At the rev-vdW-DF2 level, C (space group R-3m) (+2% biaxial strain in the (0001) plane) shows an average volume per atom of 9.3 Å³/atom. As measured, unstrained C (Fd-3m) has a volume of 5.67 Å³/atom (313 K, diffraction).
At the DFT (LDA) level, HfTiTaN3 (space group P-3m1) (+0.75% (0001) biaxial strain) shows a DOS within ~0.4 eV of E_F of 0.382 states/eV per atom and an avg. in-plane stress (+ = tension) of 3.636 GPa.
At the MACE-MPA-0 (machine-learned potential) level, Sn2Si3Ge5 (space group I-4m2) shows a formation energy of 0.07 eV/atom.
According to DFT (LDA), LiGaO2 (space group P6_3/mmc) has a unit cell dimension a of 2.963 Å, a unit cell dimension c of 11.05 Å, a density ρ of 4.295 g/cc and an average nearest-neighbor distance ⟨d_NN⟩ of 1.805 Å. When LiGaO2 (orthorhombic, point group mm2, Pna21) is measured, the density is 4.187 g/cm³ (single crystal).
According to DFT-PBEsol, YGa2AlN4 (space group Pm) has a unit cell dimension a of 5.198 Å, a unit-cell parameter b of 3.304 Å, a unit cell dimension c of 5.853 Å, a density ρ of 5.144 g/cc, an average nearest-neighbor distance ⟨d_NN⟩ of 1.942 Å and a β angle of the conventional unit cell of 90.98 degrees.
According to DFT-PBEsol, Hf4ZrN5 (space group Immm) (+0.5% biaxial strain in the (001) plane) has a calculated VBM–CBM gap of 0.00 eV.
At the DFT-PBE level, Y2Al3BN6 (space group Cm) shows an average volume per atom of 12.4 Å³/atom.
At the GFN1-xTB (tight binding) level, HfTi3VN5 (space group Cm) shows an average volume per atom of 8.8 Å³/atom.
At the PET-MAD-S 1.6 (machine-learned potential) level, ZrTa7Si8 (space group Pmmm) shows a lowest q = 0 optical phonon frequency ν_opt (minus sign if imaginary) of -140.4 1/cm.
At the DFT-PBEsol level, NbSnO4 (space group Cmmm) (at p = 6 GPa) shows a DOS within ~0.2 eV of E_F of 0.262 states/eV per atom.
At the SCAN level, cubic BaTiO3 (space group Pm-3m) (+1.2% (001) biaxial strain) shows an electron band mass of 0.65 mₑ. Experimentally, unstrained BaTiO3 (P4mm) has an electron mass of 6.5 m_e.
According to MACE-MPA-0 (machine-learned potential), AlInO3 (space group R3c) has an average volume per atom of 10.6 Å³/atom.
According to RPBE, Cd4STe2Se (space group Pmm2) has a formation energy of -0.53 eV/atom.
According to DFT (LDA), LiRuIn2 (space group Fm-3m) has a formation energy of -0.20 eV/atom.
According to HSE06@PBE, ordered AlP0.2As0.8 (space group I-4) has a calculated VBM–CBM gap of 2.10 eV.
According to HSE06@PBE, In2TeSe (space group R3m) has a calculated direct band gap of 0.555 eV.
According to revPBE, ordered InP0.5As0.5 (space group P-4m2) has an average volume per atom of 28.4 Å³/atom.
According to r²SCAN+rVV10, W3ReS4Se4 (space group P3m1) (at p = 4 GPa) has a DOS within ~0.4 eV of E_F of 0.216 states/eV per atom.
According to SevenNet-l3i5 (machine-learned potential), RbLaZr2S6 (space group P4/mmm) has a VRH shear modulus G of 30.37 GPa, a VRH-averaged elastic modulus E of 80.38 GPa, a stiffness matrix element C11 of 140.0 GPa, a stiffness matrix element C12 of 34.40 GPa, a stiffness matrix element C13 of 44.85 GPa and a stiffness matrix element C33 of 156.1 GPa.
At the PET-MAD-S 1.6 (machine-learned potential) level, In2Ga3Sb5 (space group Imm2) (-2.4% uniaxial strain along [100]) shows a ΔE vs. the undeformed cell of 3.638 meV per atom and a uniaxial stress σ (positive in tension) of -1.577 GPa.
At the vdW-DF-cx level, HfSi3C2Ge2 (space group P3m1) shows an average volume per atom of 15.2 Å³/atom.
According to DFT (LDA), LaAg3Si2 (space group P6/mmm) (remark: doubtful: it includes the strain energy of another functional's geometry) has a formation energy of -0.17 eV/atom.
At the DFT (LDA) level, Sb4Al2P3As3 (space group P3m1) shows a calculated VBM–CBM gap of 0.00 eV.
At the DFT (r2SCAN) level, NiGe2 (space group Cmce) (+2% (001) biaxial strain) shows an average volume per atom of 15.2 Å³/atom.
At the DFT-PBE level, cubic perovskite BaSnO3 shows a calculated direct band gap of 0.907 eV. Experimentally, it has a smallest direct gap of 3.57 eV (cubic perovskite, single crystal, 300 K, STEM-EELS).
At the revTPSS level, SnSi3O8 (space group C2/m) shows an electron band mass of 0.35 mₑ.
According to DFT-PBE, Y3TlZnP4 (space group P-43m) (ε_biax = +1.6% in the (001) plane, all other strains zero) has a static dielectric constant of 12.4.
According to DFT-PBE, ZrSiO4 (space group Cmmm) (on the lattice of TiSiO4) has an average nearest-neighbor distance ⟨d_NN⟩ of 1.795 Å and a ⟨d_NN⟩ (Zr site, 6-fold coordination) of 2.016 Å.
According to HSE06@PBE, InOH (space group Fddd) has a calculated direct band gap of 3.362 eV.
At the PBE+D3(BJ) level, TaTe2 (space group R-3m) (+3% uniaxial deformation along [11-20]) shows an average volume per atom of 26.4 Å³/atom. In the lab, unstrained TaTe2 (C2/m) shows a volume of 26.32 Å³/atom (diffraction).
According to vdW-DF-cx, HfZr2GeO8 (space group P-4m2) (at p = 4 GPa) has a calculated VBM–CBM gap of 1.12 eV.
According to DFT-PBEsol, Sr2CuTl2O6 (space group Cmce) (-2.4% uniaxial deformation along [010]) has an average volume per atom of 14.2 Å³/atom.